Calculated properties

crystal & space group & system & theory & volume [Å³ per atom] & measured \\
\hline
ZrCrN2 & P4/mmm & +1.5% biaxial strain in the (001) plane & LDA & 10.5 & - \\
tetragonal ordered Zr$_{0.5}$Ti$_{0.5}$O$_2$ & No. 141 & - & BLYP & 12.9 & - \\
orthorhombic TaSbS$_5$ & No. 38 & - & GGA-PBEsol & 26.4 & - \\
monoclinic Ni$_7$PtGe$_2$Si$_6$ & No. 6 & - & GGA-PBEsol & 12.6 & - \\
tetragonal NiCoFe$_2$ & No. 123 & - & EAM (force field) & 11.4 & - \\
tetragonal Zn$_3$S$_2$Se & No. 119 & - & PET-OMAD-S (machine-learned potential) & 20.2 & - \\
orthorhombic WTiSi$_4$ & No. 38 & - & GGA-PBEsol & 13.8 & - \\
trigonal Mg$_2$BaP$_2$ & No. 164 & - & PET-OMat-S (machine-learned potential) & 25.5 & - \\
cubic HfMg$_7$ & No. 225 & - & GGA-PBE & 22.5 & - \\
hexagonal Ag$_2$Li & No. 191 & - & GGA-PBEsol & 16.9 & - \\
AlB2-type ZrB2 & P6/mmm & - & PET-OMAD-S (machine-learned potential) & 10.1 & volume 10.18 Å³/atom (diffraction) \\
orthorhombic Ti$_2$ZrPb$_3$O$_9$ & No. 25 & biaxial ε$_∥$ = +2%, (001) plane & r²SCAN & 13.7 & - \\
rhombohedral Y$_2$NP & No. 166 & uniaxial [1$\bar{1}$00] strain of -0.8% & PET-OMAD-S (machine-learned potential) & 17.8 & - \\
trigonal W$_2$HfCN$_2$ & No. 156 & pressurized to 12 GPa & revTPSS & 10.4 & - \\
triclinic HfSn$_2$TiO$_8$ & No. 2 & - & MACE-MPA-0 (machine-learned potential) & 12.1 & - \\
CaCu5-type Ni$_5$Y & - & biaxial ε$_∥$ = +3%, (0001) plane & MACE-MPA-0 (machine-learned potential) & 14.2 & unstrained Ni5Y (P6/mmm): volume 13.65 Å³/atom (diffraction) \\